DFT results

| compound | symmetry | system | functional | remark | result | measured |
|---|---|---|---|---|---|---|
| Ag8In3Au | R3m | - | r²SCAN | - | formation energy from the elements 0.1 eV per atom | - |
| AuSb4 | I4_1/a | - | r²SCAN | - | formation energy from the elements 0.2 eV per atom | - |
| BaSrPb2Se4 | P2/m | - | PET-MAD-S 1.6 (machine-learned potential) | - | Hill shear modulus 26.87 GPa; Hill-averaged Young's modulus 67.30 GPa; ν_VRH 0.252; polycrystalline P-wave velocity 3.596 km s⁻¹; shear sound speed (polycrystalline) 2.070 km s⁻¹; θD from the mean sound velocity 216.4 K | - |
| C6H3F3 | C2/c | pressurized to 6 GPa | r2SCAN+D4 | - | CBM effective mass 2.94 mₑ | - |
| CaZrNi2Sb2 | R3m | - | PBEsol | - | volume 20 Å^3/atom | - |
| PdNiAu6 | I4/mmm | +2% biaxial strain in the (001) plane, other dimensions held | EAM (force field) | - | strain energy 13.23 meV/atom; direction-averaged in-plane stress σip (positive for tension) 6.277 GPa | - |
| Pt2NiZn | Pmmm | nonmagnetic calculation | r2SCAN-L | - | volume 14 Å^3/atom | - |
| 1T-HfSe2 | - | +4.5% uniaxial deformation along [1-100] | LDA | - | strain energy 17.05 meV/atom; σ_uniaxial (tensile > 0) 5.216 GPa | - |
| GdPd2Si2 | I4/mmm | -4.5% uniaxial strain along [001], other dimensions held | PBEsol+U | - | net spin moment 1.4 Bohr magnetons per atom | - |
| Au3InBi | P3m1 | - | HSE06 | - | calculated electronic band gap 0.0 eV | - |
| C8H4N2 | P2_1/c | - | HSE06+D3 | - | a-axis lattice constant 3.918 Å; lattice parameter b 6.957 Å; c-axis lattice parameter 11.88 Å; theoretical density 1.332 g/cm^3; average nearest-neighbor distance 1.147 Å; conventional unit cell angle β 99.41 deg | a = 3.868, b = 7.08, c = 12.127 Å (single crystal, 293 K, single-crystal diffraction, on the paper's own axes) |
| C4H4O2 | P2_1 | pressurized to 1.5 GPa | r2SCAN+D3(BJ) | - | CBM effective mass 1.63 mₑ | - |
| Mg2RuGa | P6_3/mmc | - | TM | - | calculated electronic band gap 0.0 eV | - |
| BaTi2HfO6 | P4/mmm | - | PBEsol | - | formation energy from the elements -2.9 eV per atom | - |
| Fe3Ni5 | R-3m | at 5 GPa | PBEsol+DMFT | - | largest long-lived d-shell local moment in the paramagnetic state 1.943 μ_B; largest instantaneous d-shell magnetic moment 2.438 μ_B | - |
| In2STe2 | Imm2 | - | r²SCAN | - | Hill shear modulus 12.28 GPa; Hill-averaged Young's modulus 30.55 GPa; ν_VRH 0.244; polycrystalline P-wave velocity 2.681 km s⁻¹; shear sound speed (polycrystalline) 1.560 km s⁻¹ | - |
| CaSc2O4 | Pnma | +3% uniaxial deformation along [010] | rigid-ion Morse (force field) | - | strain energy 8.857 meV/atom; σ_uniaxial (tensile > 0) 7.884 GPa | - |
| SrFeCr2O8 | P-3m1 | - | PBEsol | - | bulk modulus 75 GPa | - |
| RhMn3Ag2 | Amm2 | - | BEEF-vdW | not the ground state | calculated electronic band gap 0.0 eV | - |
| inverse perovskite Ti3InN | - | under biaxial strain of +2.4% in the (111) plane | r²SCAN | - | volume 15 Å^3/atom | - |
| C7H6FN3O4S2 | P1 | under biaxial strain of +2.4% in the (001) plane | HSE06+BSE | - | binding energy E_bind of the lowest momentum-direct exciton 1.750 eV; lowest dipole-allowed exciton energy 3.192 eV; n at 589 nm including e–h interaction 1.852 | - |
| CdZnTe2 | P-4m2 | +1% uniaxial strain along [110] | PBEsol | - | photon energy at which the absorption coefficient reaches 10 μm⁻¹ 2.167 eV; R(589 nm) 33.04 %; n(589 nm) 3.656; imaginary part of the refractive index at 589 nm 0.402; n(193 nm) 1.166; imaginary part of the refractive index at 193 nm 2.286 | - |
| BaLa2SnO6 | R-3 | - | LDA | - | formation energy from the elements -3.1 eV per atom | - |
| ScAlTa2O8 | P2 | - | PBEsol | - | ⟨dNN⟩ (Sc site, 6-fold coordination) 2.086 Å | - |
| CaMg5As4 | P-3m1 | under biaxial strain of -1% in the (0001) plane | HSE06 | - | volume 22 Å^3/atom | - |
| Y2Pt3PdZn2 | P3m1 | - | N12 | - | near-Fermi-level density of states (DOS, window half-width ≈ 0.2 eV) 0.405 states/eV per atom | - |
| NiVO3 | R-3 | - | PBEsol | doubtful | volume 9 Å^3/atom | - |
| ZnHfN2 | P3m1 | - | PET-OMAD-S+D3(BJ) (machine-learned potential) | - | volume 12 Å^3/atom | - |
| LaSH | P-6m2 | pressurized to 6 GPa | DD-r2SCANH | - | calculated direct gap Eg,dir 3.563 eV | - |
| Ta4AlW5 | P4/mmm | under biaxial strain of -2.4% in the (100) plane | PBEsol | - | near-Fermi-level density of states (DOS, window half-width ≈ 0.2 eV) 0.669 states/eV per atom; strain energy 23.75 meV/atom; direction-averaged in-plane stress σip (positive for tension) -10.31 GPa | - |
| NaTbO2 | R-3m | - | HSE06 | - | volume 14 Å^3/atom | - |
| W2MoCo2Ni7 | C2/m | -3% biaxial strain in the (010) plane | r²SCAN | - | a-axis lattice constant 8.555 Å; lattice parameter b 5.161 Å; c-axis lattice parameter 6.745 Å; theoretical density 12.21 g/cm^3; average nearest-neighbor distance 2.440 Å; shortest bond length from W to its first coordination sphere 2.421 Å | - |